## S (Cmcm), under 6 GPa pressure
r2SCAN+D3(BJ) results
average volume per atom: 20 A^3/atom
measured: S (Fddd) at ambient pressure: volume = 25.76 Å³/atom (298 K, diffraction)